tetragonal GeO2(110), slab thickness = 15.9 Å by HSE06@PBE => electron affinity χ 6.33 eV
Cd2SnO4(010) (#55), slab thickness = 14.9 Å by HSE06@PBE => electron affinity χ 5.22 eV
ZnTe (F-43m), (110) surface, 6.5 Å film by HSE06 => electron affinity χ 3.34 eV [expt.: ZnTe (F-43m): electron affinity = 3.53 eV]
ordered W0.5Mo0.5O2 (#8), freestanding sheet, 2 ML by LDA => electron affinity χ 5.77 eV